First-principles data

Mg2C3 (C2/m, monoclinic), (100)-plane biaxial strain: +1.5% by r²SCAN (remark: without LO-TO splitting) => top optical phonon 1726 cm⁻¹
ordered Si0.5Ge0.125Sn0.375 (Amm2, orthorhombic) by LDA => elastic Debye temperature 348.8 K
Ag2GeTe2O (Cmc21, orthorhombic) by MACE-MPA-0 (machine-learned potential) => volume 27.8 Å³ per atom
Cu4TiTe2S2 (Fmm2, orthorhombic) by PET-OMAD-S (machine-learned potential) => energy of formation -0.41 eV per atom
BaMn2As2O (P4/mmm, tetragonal) by PBEsol+DMFT => largest lasting moment of a d shell in the paramagnet 3.585 μB, largest instantaneous moment of a d shell 3.762 μB
ScAlN2 (R3m), +3% biaxial strain in the (0001) plane, other dimensions held by GGA-PBEsol (remark: without LO-TO splitting) => top optical phonon 644 cm⁻¹
delafossite AgInO2 (R-3m), +0.8% biaxial strain in the (11-20) plane by r2SCAN-L => calculated band gap 0.50 eV [experiment: unstrained AgInO2 (R-3m): band gap = 2.0 eV]
MgZn3S3Se (R3m) by RS-DDH => calculated band gap 3.12 eV
ordered Al0.5Ga0.5Pt (I4/mmm, tetragonal) by GGA-PBEsol (remark: without LO-TO splitting) => top optical phonon 255 cm⁻¹
ZrMo2O8 (C2/m, monoclinic), +3.38% shear, axes [100] and [010] by r2SCAN+D3(BJ) (remark: without LO-TO splitting) => top optical phonon 998 cm⁻¹
Sr2Bi2O7 (Imma, orthorhombic), (010)-plane biaxial strain: -1% by GGA-PBEsol => volume 14.9 Å³ per atom
SrIn2O4 (Cmcm, orthorhombic) by r²SCAN => volume 13.4 Å³ per atom [experiment: SrIn2O4 (Pnma): volume = 13.10 Å³/atom (diffraction)]
InHBrI (R3m, rhombohedral) by r2SCAN+D3(BJ) (remark: doubtful: it relaxed to a cell whose proportions differ from the given one's by over 8%; without LO-TO splitting) => top optical phonon 905 cm⁻¹
Au3ZnGa2 (P4/mmm) by GGA-PBEsol => volume 16.4 Å³ per atom
Nb3Ru4Ir (I4/mmm, tetragonal) by GGA-PBEsol => elastic constant C33 356.6 GPa, elastic constant C44 126.5 GPa, Poisson's ratio (Hill average) 0.330, longitudinal speed of sound in a polycrystal 5.737 km/s, transverse speed of sound in a polycrystal 2.890 km/s, elastic Debye temperature 391.6 K
MgSnTe (F-43m, cubic) by LDA => calculated band gap 0.00 eV
ordered Mg0.25Cd0.75S (C2/m, monoclinic) by LC-ωPBE (remark: without LO-TO splitting) => top optical phonon 310 cm⁻¹
TlHSe (Pm, monoclinic) by HSE => calculated band gap 0.88 eV
Sn7S5Se2 (R-3m, rhombohedral) by LDA => volume 23.8 Å³ per atom
TaAlN (P4/nmm) by r²SCAN (remark: without LO-TO splitting) => top optical phonon 640 cm⁻¹
In2Al2AsP3 (P3m1, trigonal) by GGA-PBEsol => lowest optical phonon at the zone centre (negative if imaginary) 41.64 cm⁻¹
ScNb2Mn3 (P4/mmm, tetragonal) by MS-PBEl (remark: doubtful: it relaxed to a cell whose proportions differ from the given one's by over 8%) => volume 16.0 Å³ per atom
CoIr3Sb4S4 (R3, rhombohedral) by GGA-PBEsol => mean electron mass 0.44 electron masses
MgAgZn (Imma, orthorhombic) by LDA => density of states within about 0.2 eV of the Fermi level 0.251 states/eV per atom